Simulation summary

Formula	Symmetry	Theory	Atomic volume [A^3/atom]	measured
wurtzite AlN	P63mc	MACE-MPA-0 (machine-learned potential)	10.7	volume 10.43 Å³/atom (diffraction)
FeNi7	C2/m, #12	PET-OMat-S (machine-learned potential)	10.9	-